Calculations on K2CaSiO4 (I-4) with DFT-r2SCAN yield a ΔEf of -2.68 eV atom⁻¹.

With DFT-r2SCAN, we obtain for PtRhO4 (P21/c) a ΔEf of -0.78 eV atom⁻¹.

Calculations on NaYF4 (I41/amd, no. 141) with DFT-r2SCAN yield a ΔEf of -3.99 eV atom⁻¹. Experiment gives NaYF4 (alloy, P-6) a formation enthalpy of -2311 kJ/mol (298 K, oxide melt solution calorimetry).

With DFT-r2SCAN, we obtain for Eu2CdPb (Fm-3m, no. 225) a ΔEf of -0.60 eV atom⁻¹.

With DFT-r2SCAN, we obtain for RhOF (Pmn21) a ΔEf of -1.29 eV atom⁻¹.

With r2SCAN+rVV10, we obtain for Li6PdBr8 (Fm-3m) a ΔEf of -1.45 eV atom⁻¹.

With DFT-PBE, we obtain for Na7Au (Fm-3m, no. 225) a ΔEf of -0.04 eV atom⁻¹.

With DFT-HSE06, we obtain for CsSc(SeO4)2 (P-3) a ΔEf of -1.59 eV atom⁻¹.